DFT results

Task: estimate the DFT (r2SCAN) result for Zr₅TaN₆ in C2/m.
Answer: shear modulus 155 GPa and Young's modulus 392 GPa

Q: What does HSE06 with spin-orbit coupling where it matters give for Bi₂Sb₂Te₃Se₃ in R3m?
A: The mean electron mass is 0.21 m_e.

Task: estimate the hybrid DFT (HSE06) result for TlYTe₄ in P4/nbm.
Answer: lattice thermal conductivity in its best direction at 300 K by the Boltzmann equation in HSE06 0.76 W/(m K)

Task: estimate the DFT (r2SCAN) result for Hf₄GaC₂N in P6₃/mmc (nonmagnetic calculation).
Answer: volume 14.0 Å³/atom

Q: What does r2SCAN+D4 give for SiC2N6H12F6 in C2/m?
A: The volume is 9.0 Å³/atom.
As measured, it has a volume of 9.50 Å³/atom (293 K, diffraction).

Q: What does DFT (r2SCAN) give for Sc₄Ga₂O in I4/mmm (remark: without scattering by electrons; metallic, and in good metals electrons carry most of the heat; the lattice part leaves out scattering by electrons, so may be too high)?
A: The lattice thermal conductivity along a at 300 K by the Boltzmann equation in r2SCAN is 8.36 W/(m K), the lattice thermal conductivity along b at 300 K by the Boltzmann equation in r2SCAN is 8.36 W/(m K), the lattice thermal conductivity along c at 300 K by the Boltzmann equation in r2SCAN is 2.85 W/(m K), the mean lattice thermal conductivity with one isotope of each element at 300 K by the Boltzmann equation in r2SCAN is 6.57 W/(m K) and the lattice thermal conductivity in its best direction at 300 K by the Boltzmann equation in r2SCAN is 8.36 W/(m K).

Task: estimate the hybrid DFT (HSE06) result for Ag₂MnSiS₄ in I4̄.
Answer: calculated band gap 2.90 eV

Task: estimate the DFT (r2SCAN) result for Ba₂Pt in R3̄m.
Answer: product of λ and the phonons' mean square energy in r2SCAN 8 meV² and logarithmic mean energy of the phonons that couple 6.6 meV

Task: estimate the DFT (r2SCAN) result for a (201̄)-oriented Ca₃Ag₄Al₇ surface in C2/m.
Answer: surface energy 0.98 J/m2

Task: estimate the DFT (r2SCAN) result for barium tetrafluoroborate in C2/m (nonmagnetic calculation).
Answer: energy of formation -3.50 eV/atom

Q: What does r2SCAN+rVV10 give for Li₄BeCl₆ in Cc?
A: The calculated band gap is 6.62 eV.

Q: What does DFT (r2SCAN) give for Hf₂Mn₃Si in P6₃/mmc (remark: the magnetic order is undecided)?
A: The net moment is 0.24 μB/atom.

Q: What does HSE06+D3 give for HfZrSeS₅ in Pm (remark: relaxed again to a volume 9% smaller than its try's)?
A: The highest vibration at Γ, without the longitudinal shift, in HSE06 is 547 cm⁻¹, the share of the strongest infrared line in the strength of all, in HSE06 is 36 %, the strength of the strongest infrared line in HSE06 is 658 km/mol per formula unit, the strength per volume of all the infrared lines in HSE06 is 11.27 km/mol per Å³ and the frequency of the strongest infrared line in HSE06 is 254 cm⁻¹.

Q: What does hybrid DFT (HSE06) give for CuHgSeCl in Pbam?
A: The calculated least direct gap is 1.59 eV and the calculated band gap with spin-orbit coupling is 1.61 eV.

Task: estimate the DFT (r2SCAN) result for CeNi₄Zn₈ in I4/mmm.
Answer: bulk modulus 119 GPa

Task: estimate the r2SCAN+rVV10 result for aluminum diboride in P6/mmm.
Answer: bulk modulus 195 GPa
When AlB2 (P6/mmm) is measured, the bulk modulus is 170 GPa.

Q: What does BSE on r2SCAN give for Ca₄PdO₆ in R3̄c?
A: The linear dichroism of the O K edge is 0.18 Mb and the depth of the O K edge's first peak under the conduction band by the Bethe-Salpeter equation is 2.2 eV.

Q: What does Boltzmann equation in the hybrid HSE06 give for forsterite (magnesium orthosilicate)?
A: The share of the lattice thermal conductivity that is tunnelling between modes at 300 K by the Boltzmann equation in HSE06 is 5.71 %, the ratio of the best direction's lattice thermal conductivity to the worst's at 300 K by the Boltzmann equation in HSE06 is 2.17, the lattice thermal conductivity in its worst direction at 300 K by the Boltzmann equation in HSE06 is 5.60 W/(m K), the mean width of the phonons, as a share of their frequency, at 300 K by the Boltzmann equation in HSE06 is 1.36 %, the mean lattice thermal conductivity at 300 K by the Boltzmann equation in HSE06 is 9.48 W/(m K) and the mean lattice thermal conductivity in HSE06 at 300 K in grains of 20 nm is 4.47 W/(m K).
As measured, it has a thermal conductivity of 5.15 W/(m K) (forsterite, 295 K).

Q: What does DFT (r2SCAN) give for LaCuSbO in P4/nmm?
A: The net moment is 0.00 μB/atom.

Task: estimate the DFT (r2SCAN) result for ScAlO3 perovskite in Pnma.
Answer: electronic permittivity by r2SCAN 4.11

Task: estimate the DFT (r2SCAN) result for FeGe in C2/m.
Answer: largest atomic moment 2.55 μB, magnetisation 0.93 T, size of the spin polarisation at Fermi level 23 % and lead of parallel spins over the best other order 29 meV per magnetic atom
Experimentally, FeGe (C2/m) has an ordered moment of 1.85 μB (monoclinic (CoGe type), for Fe, 20 K, 4i site). Experimentally, FeGe (cubic B20, P213) has a saturation moment per atom of 0.5 μB.

Task: estimate the DFT (r2SCAN) result for ScAl₂ in I4₁/amd.
Answer: net moment 0.00 μB/atom

Task: estimate the DFT (r2SCAN) result for LaIn₅ in Immm.
Answer: bulk modulus 51 GPa

Task: estimate the r2SCAN, harmonic result for Y4ZnS2 in Cmcm.
Answer: lowest optical phonon at Γ (negative if imaginary) by r2SCAN 32 cm⁻¹, highest phonon at Γ without the LO shift by r2SCAN 301 cm⁻¹, lowest phonon among the waves that double the cell (negative if imaginary) by r2SCAN 23 cm⁻¹, most imaginary phonon (negative, or 0 if there is none) by r2SCAN 0 cm⁻¹, top of the phonon spectrum by r2SCAN 303 cm⁻¹ and mean phonon frequency by r2SCAN 168 cm⁻¹

Task: estimate the r2SCAN+rVV10 result for Cs₆ScS₄ in P6₃mc.
Answer: energy of formation -1.47 eV/atom

Q: What does r2SCAN+U give for Ba3MnSb2O9 in C2/c?
A: The magnetisation with spins free to turn is 0.00 T and the lead of the lowest order, collinear or not, over parallel spins is 14 meV per magnetic atom.

Q: What does DFT (r2SCAN) give for oP10-chromium tetraboride?
A: The plasma energy in r2SCAN is 2.17 eV, the resistivity at 300 K of a square wire 8 nm wide in r2SCAN is 39.8 μΩ cm, the phonon-limited resistivity at 77 K by Ziman's formula in r2SCAN is 0.43 μΩ cm, the Drude lifetime of the electrons at 300 K in r2SCAN is 66.4 fs, the rise of the phonon-limited resistivity with temperature at 300 K in r2SCAN is 0.581 % per K and the ratio of the highest to the lowest resistivity by direction in r2SCAN is 4.43.

Task: estimate the r2SCAN+rVV10 result for InGeS₃ in P3̄1m.
Answer: lattice thermal conductivity in its best direction at 300 K by the Boltzmann equation in r2SCAN 7.15 W/(m K)

Task: estimate the G0W0@r2SCAN result for RbAgNb₄P₂S₂₀ in P1 (start: r²SCAN).
Answer: least direct gap by G0W0 from r2SCAN 2.78 eV and excess of the least direct gap over the band gap by G0W0 from r2SCAN 0.10 eV

Task: estimate the DFT (r2SCAN) result for Mg₇In₅ in Cmmm (spin-orbit: if heavy).
Answer: logarithmic mean energy of the phonons that couple 11.5 meV, London penetration depth without defects in r2SCAN, with any correction for spin-orbit coupling 30 nm, coherence length without defects in r2SCAN, with any correction for spin-orbit coupling 4026 nm and product of λ and the phonons' mean square energy in r2SCAN, with any correction for spin-orbit coupling 101 meV²

Q: What does DFT (r2SCAN) give for Ag₂CdSiTe₄ in I4̄?
A: The density is 5.69 g/cm³, the energy above competing phases is -2 meV/atom and the cohesive energy is 2.80 eV/atom.

Q: What does isotropic Eliashberg theory in r2SCAN give for ZrIn in P4/mmm?
A: The superconducting temperature by isotropic Eliashberg theory is 0.0 K.